DFT-r2SCAN predicts that trigonal Th2PO2 (01-12) (space group P-3m1) has a workfunction of 1.73 eV.

r2SCAN+rVV10 predicts that orthorhombic KBa3(CN2)(N3)F4 (space group Cmme) has a rigidity modulus of 19 GPa and a Young modulus of 50 GPa.

r2SCAN+rVV10 gives the (111) surface of In14NbTe14 (space group P-1) (remark: perhaps lowered by a distortion) a specific surface energy of 0.38 J m⁻².

r2SCAN+rVV10 predicts that RbPrF4 (space group Pnma) has a bulk modulus of 67 GPa.

DFT-r2SCAN predicts that Sr4YCuFe3O11 (space group I4mm) has a maximum local moment m_max of 3.58 μB, a saturation magnetization of 0.00 T and an energy by which FM order is favored over the best competing order of -187 meV per magnetic atom.

DFT-r2SCAN gives Ba12Lu22AgScO48 (space group P1) a V/N of 14.9 Å^3/atom.

r2SCAN+U predicts that Ag11V12O36 (space group C2) has a rigidity modulus of 9 GPa and a Young modulus of 26 GPa.

DFT-r2SCAN predicts that rhombohedral Mg7Si6PoF42 (3-2-12) (space group R-3) (remark: perhaps lowered by a distortion) has a specific surface energy of 0.78 J m⁻².

DFT-r2SCAN gives beta-NaFeO2-type MgSnN2 an E_form of -0.50 eV/atom.

DFT-r2SCAN gives tetragonal YPdAu (space group I4mm) a V/N of 20.0 Å^3/atom.

DFT-r2SCAN gives monoclinic KHf5Se8 (space group C2/m) a rigidity modulus of 28 GPa and a Young modulus of 72 GPa.

r2SCAN+rVV10 predicts that monoclinic Pr3SiBr5 (space group C2/m) has an E_form of -1.69 eV/atom.

r2SCAN+rVV10 gives Cd2GeI4Cl2 (space group P-3m1) a net magnetization of 0.00 μB per atom.

DFT-r2SCAN gives hexagonal MgPt3 (space group P63/mmc) a V/N of 15.2 Å^3/atom. Experiment gives MgPt3 (P4/mmm) a volume of 14.00 Å³/atom (diffraction).

rev-vdW-DF2 gives NaIrSn2 (space group Cmcm) a V/N of 21.7 Å^3/atom.

learned potential, on a structure that it relaxed and DFT didn't gives rhombohedral Fe2Mo3O12 (01-12) (space group R-3) (slab: large) an OH adsorption energy from a machine learning potential (structure relaxed with that potential, not DFT) of 2.04 eV.